First-principles data

With r²SCAN, we obtain for Zr2NbIn (space group P4/mmm) a density of 7.60 g/cm³ and a states at Fermi level of 0.873 per eV per atom.
With HSE, we obtain for ordered In₂Te₀.₅Se₂.₅ (space group P1) a calculated band gap of 1.51 eV.
With an optimally tuned hybrid (PBE-based), we obtain for SnTiO₄ (space group Cmm2) a tuned share of exact exchange at short range of 21.6 % and a spread of the Wannier function that it's tuned on of 1.02 Å².
Calculations on Dy(OH)2Cl (space group P21/m) with rev-vdW-DF2 yield a volume of 11.7 Å³ per atom. Experiment gives it a volume of 11.88 Å³/atom (140 K, diffraction).
With G0W0 from HSE06, we obtain for Ta₂H₇SiAs₃O₁₈ (space group P1) (start: HSE06) a least direct gap by G0W0 from HSE06 of 7.06 eV and an excess of the least direct gap over the band gap by G0W0 from HSE06 of 0.01 eV.
With r²SCAN+rVV10, we obtain for hexagonal BaBr₂ a density of 4.92 g/cm³, an energy above competing phases of -843 meV/atom and a cohesive energy of 4.28 eV/atom. As measured, BaBr2 (C23, Pnma) has a density of 4.781 g/cm³. As measured, BaBr2 (Pnma) has a cohesive energy of 4.04 eV per atom (heats of formation).
With r²SCAN, we obtain for Os₃Th₄ (space group I4̄3d) a formation energy of -0.30 eV per atom.
Calculations on KSn3SbTe5 (space group Cm) with r²SCAN yield a volume of 34.5 Å³ per atom.
Calculations on Ni₂K₃P₂ (space group C2/m) with r²SCAN+rVV10 yield a formation energy of -0.45 eV per atom.
With r²SCAN, we obtain for CsRuHgAs (space group Cmcm) a volume of 30.5 Å³ per atom.
With GW (G0W0 from r²SCAN), we obtain for Sr₃SiI₂ (space group Immm) a calculated band gap of 0.77 eV.
With HSE06+D3, we obtain for Sb₂S₂BrCl (space group Pmn2₁) a calculated band gap of 2.29 eV.
Calculations on Pd3Cd4Ga (space group I4/mcm) with r²SCAN yield a magnetic moment of 0.00 μB per atom.
With r²SCAN, we obtain for Mo₂LaTlO₈ (space group I4̄) a density of 5.97 g/cm³, an energy above competing phases of 22 meV/atom and a cohesive energy of 5.76 eV/atom.
With r²SCAN, we obtain for tetragonal perovskite TaSrO₂N an electron effective mass of 0.50 electron masses.
With r²SCAN, we obtain for SrHfB₂O₆ (space group R3̄) a highest vibration at Γ, without the longitudinal shift of 1254 cm⁻¹, a strongest Raman line between 700 and 1400 cm⁻¹ of 1254 cm⁻¹, a scattering efficiency of the strongest Raman line between 700 and 1400 cm⁻¹ of 32.0 10⁻⁹ per cm and steradian, a scattering efficiency of all the Raman lines between 700 and 1400 cm⁻¹, longitudinal ones aside of 35.7 10⁻⁹ per cm and steradian and a share of the strongest Raman line between 700 and 1400 cm⁻¹ in the spectrum's area of 24 %.